First-principles data

- stannite Ag2CdGeSe4 (I-42m): DFT-PBEsol average volume per atom 25.7 A^3/atom
- thortveitite (scandium disilicate) (C2/m, No. 12): MACE-MPA-0 (machine-learned potential) average volume per atom 11.9 A^3/atom; vs expt.: volume = 11.47 Å³/atom (diffraction)
- Hg2Zn6S5Se3 (P3m1): DFT-PBEsol average volume per atom 21.8 A^3/atom
- rhombohedral perovskite potassium niobate, (11-20)-plane biaxial strain: -2%: DFT-PBEsol average volume per atom 12.5 A^3/atom; vs expt.: unstrained KNbO3 (P4mm): volume = 12.98 Å³/atom (diffraction)
- CdZnBa₃Sb₄ (Cm, No. 8): AM05 average volume per atom 33.6 A^3/atom
- changchengite (BiIrS): vdW-DF3-opt2 average volume per atom 19.7 A^3/atom
- Nb2WCN2 (Pm): PET-MAD-S 1.6 (machine-learned potential) average volume per atom 10.8 A^3/atom
- TaB2F8 (C2/m): rVV10 average volume per atom 13.9 A^3/atom
- ThHfBr₈ (I-4m2, No. 119): CAM-B3LYP+SOC average volume per atom 31.2 A^3/atom
- IrMnTe (F-43m, No. 216): DFT (LDA) average volume per atom 18.5 A^3/atom
- SbNO (Cc, No. 9): PET-OMat-S (machine-learned potential) average volume per atom 21.0 A^3/atom
- AgMgSc₄ (P4/mmm, No. 123): DFT-r2SCAN average volume per atom 23.0 A^3/atom
- Ir₇Ti (Fm-3m, No. 225), (001)-plane biaxial strain: +2%: GFN1-xTB (tight binding) average volume per atom 15.3 A^3/atom
- Al₄Ga₃ZnLa₂ (P-4m2, No. 115): r2SCAN+SOC average volume per atom 20.3 A^3/atom
- GaCu₂Zr (Fm-3m, No. 225), [111] axis strained uniaxially by -2.25%: SevenNet-0 (machine-learned potential) average volume per atom 15.3 A^3/atom
- GaAl₂In₃Sb₆ (P31m, No. 157): DFT-PBEsol average volume per atom 31.7 A^3/atom
- Cd₅MgS₆ (Cm, No. 8), (010)-plane biaxial strain: -1.2%: WC average volume per atom 24.3 A^3/atom
- baddeleyite-type NbNO (P2₁/c, No. 14): PET-OMat-S+D3(BJ) (machine-learned potential) average volume per atom 10.9 A^3/atom; vs expt.: volume = 10.65 Å³/atom (diffraction)
- MnVFe10 (C2/m): DFT-r2SCAN (remark: doubtful) average volume per atom 12.0 A^3/atom
- Al₂SiS (I-42d, No. 122), [100] axis strained uniaxially by -1%: PET-MAD-S 1.6 (machine-learned potential) average volume per atom 21.5 A^3/atom
- BeRb₂O₂ (I4/mmm, No. 139): DFT-PBEsol average volume per atom 20.3 A^3/atom
- AlPd₆Y (P4/mmm, No. 123): DFT-r2SCAN average volume per atom 15.9 A^3/atom
- double perovskite YBa₂SbO₆ (Fm-3m, No. 225): HISS+SOC average volume per atom 14.7 A^3/atom
- cubic cadmium selenide (F-43m, No. 216), [111] axis strained uniaxially by -1.6%: Stillinger-Weber (force field) average volume per atom 27.4 A^3/atom; vs expt.: unstrained CdSe (P63mc): volume = 28.05 Å³/atom (diffraction)
- zinc molybdate (I4₁/a, No. 88): PBEsol+U average volume per atom 10.7 A^3/atom; vs expt.: ZnMoO4 (P-1): volume = 14.27 Å³/atom (diffraction)
- PZO (Imma, No. 74): DFT-PBEsol average volume per atom 14.0 A^3/atom; vs expt.: PbZrO3 (Pbam): volume = 14.25 Å³/atom (300 K, diffraction)
- CuCaF₆ (R-3, No. 148): r2SCAN+D3(BJ)-ATM average volume per atom 12.7 A^3/atom
- HfScYMgO₆ (R3, No. 146), (0001)-plane biaxial strain: -3.6%: DFT-PBEsol average volume per atom 11.5 A^3/atom
- RbSbTe2 (R3m): DFT-HSE06 average volume per atom 37.4 A^3/atom
- SnTiO₄ (Pmma, No. 51), 2/2 superlattice: DFT-PBEsol average volume per atom 12.6 A^3/atom
- Ga₄Zn₂Ca (I4/mmm, No. 139): r2SCAN+SOC average volume per atom 18.4 A^3/atom
- B2 FeCo (Pm-3m, No. 221), (110)-plane biaxial strain: +2.4%: DFT-HSE06 average volume per atom 12.2 A^3/atom; vs expt.: unstrained FeCo (Pm-3m): volume = 11.66 Å³/atom (diffraction)